| Compound | Space group | Case | Functional | Remark | Result | experimental value |
|---|---|---|---|---|---|---|
| Ca4N2HCl | R-3m | - | DFT-PBEsol | - | shear modulus (Hill average) 41.27 GPa; Young's modulus (Hill average) 100.5 GPa; elastic constant C11 138.1 GPa; elastic constant C12 37.07 GPa; elastic constant C13 26.11 GPa | - |
| manganese telluride | P42/mnm | - | DFT (r2SCAN) | not the ground state | density 4.470 g/cm³; mean distance to the nearest neighbour 2.745 Å; lattice constant a 7.691 Å; lattice constant c 4.585 Å; mean distance from the Mn site to its 4 nearest neighbours 2.764 Å | MnTe (hexagonal, P63/mmc): density 6 g/cm³ (298 K) |
| tellurantimony (antimony telluride) | - | -0.8% uniaxial strain parallel to [1-100] | r2SCAN+D3(BJ) | without LO-TO splitting | top optical phonon 175 cm⁻¹ | unstrained Sb2Te3 (rhombohedral, R-3m): highest zone-centre phonon 165 cm⁻¹ (Raman spectroscopy) |
| Ga2Al2BAs5 | R3m | biaxially strained by +1% in the (10-10) plane | hybrid DFT (HSE06) | - | calculated band gap 0.8 eV | - |
| ZnCd4Se5 | I-4 | - | PET-OMAD-S (machine-learned potential) | without LO-TO splitting | top optical phonon 205 cm⁻¹ | - |
| NbPtAl2 | P4/mmm | uniaxial strain ∥ [001]: +1.5%, transverse dimensions constant | DFT (r2SCAN) | without LO-TO splitting | top optical phonon 333 cm⁻¹ | - |
| KMgCuSe2 | P2/c | - | DFT (r2SCAN) | - | volume 26 Å³ per atom | - |
| GaAl4P2As3 | I-4m2 | -0.75% uniaxial strain along [110] | hybrid DFT (HSE06) | - | calculated band gap 2.1 eV | - |
| wurtzite cadmium telluride | - | -1% uniaxial strain parallel to [0001] | DFT-PBEsol | - | volume 34 Å³ per atom | unstrained CdTe (F-43m): volume 34.01 Å³/atom (diffraction) |
| Ga3NPAs | P3m1 | at a pressure of 10 GPa | rev-vdW-DF2 | - | volume 17 Å³ per atom | - |
| SrAg2Se2 | P-3m1 | - | HSE12s | - | calculated band gap 1.6 eV | - |
| Y3Ni2Au | P4/mmm | - | MACE-MPA-0 (machine-learned potential) | - | lowest optical phonon at the zone centre (negative if imaginary) 44.97 cm⁻¹ | - |
| LaBiFe2O6 | R32 | - | hybrid DFT (HSE06) | doubtful: the cell and its end members may not have kept one structure | energy of mixing from LaFeO3 and BiFeO3 in the R-3c structure -1.887 meV/atom | - |
| carbon | R-3m | +1.2% uniaxial strain parallel to [0001] | rVV10 | - | energy relative to the unstrained cell 0.022 meV/atom; uniaxial stress, positive in tension 0.566 GPa | - |
| K2ScInI4Br2 | P-1 | - | DFT (r2SCAN) | - | static permittivity 13 | - |
| MgZnCd2Te4 | Cm | - | hybrid DFT (HSE06) | - | volume 33 Å³ per atom | - |